Computed values

We ran HSE06 on CsTl₂TaO₄ [Cm, #8] and found that its average nearest-neighbor distance at the 4-coordinate Cs site is 3.080 Å. When CdMg4S4Se [R3m] is calculated with PBEsol, the theoretical E_gap is 1.62 eV. When Zr₄O [Pm3̄m, #221] is calculated with r2SCAN, the enthalpy of formation is -1.20 eV/atom. We ran r2SCAN on BaMgPtGe₂ [I4̄m2, #119] and found that its ρ(300 K) is 35.1 uOhm cm. When TaTiN2 [P-62m] is calculated with HSE06, the theoretical E_gap is 0.00 eV. We ran r2SCAN on YCuSe₂ [Pnma, #62] (remark: without LO-TO splitting) and found that its maximum zone-center phonon frequency (no LO-TO splitting) is 251 cm⁻¹. When MgZn₂S₃ [P3m1, #156] (+1% biaxial strain in the (0001) plane, other dimensions held) is calculated with HSE06, the theoretical E_gap is 3.34 eV. We ran r2SCAN on NiAs-type magnesium selenide and found that its mean atomic volume is 20.5 Å³ per atom. In the lab, unstrained InP (F-43m) shows a volume of 25.27 Å³/atom (diffraction). When wurtzite indium phosphide (+1% uniaxial strain along [1-100]) is calculated with Vashishta (force field), the mean atomic volume is 26.0 Å³ per atom. We ran r2SCAN on CdHg₂Zn₂Se₅ [R3m, #160] (on the lattice of CdHg2Zn2S5) and found that its theoretical E_gap is 0.43 eV. When 2H-silver aluminate (+2% biaxial strain in the (0001) plane, other dimensions held) is calculated with OFR2, the ΔE vs. the undeformed cell is 9.764 meV/atom and the mean biaxial stress (tension positive) is 7.048 GPa. We ran WC on LiNaGa₂S₄ [I4̄, #82] and found that its theoretical E_gap is 2.79 eV. When Bi₂O₂Te (bismuth oxytelluride) [I4/mmm, #139] (+1.6% biaxial strain in the (001) plane) is calculated with MACE-MPA-0 (machine-learned potential) (remark: without LO-TO splitting), the maximum zone-center phonon frequency (no LO-TO splitting) is 380 cm⁻¹. We ran LDA on KAgO₂ [C2/c, #15] and found that its mean atomic volume is 18.2 Å³ per atom. Experiment gives unstrained V (Im-3m) a band gap of 0 eV (a metal, no gap). When body-centered cubic vanadium (-0.75% uniaxial strain along [111]) is calculated with HSE06, the theoretical E_gap is 0.00 eV. When Cu2SnS3 (Cc) at ambient pressure is measured, the volume is 20.06 Å³/atom (293 K, diffraction). We ran r2SCAN on Cu₂SnS₃ (dicopper tin trisulfide) [Imm2, #44] (at 6 GPa) and found that its mean atomic volume is 18.7 Å³ per atom.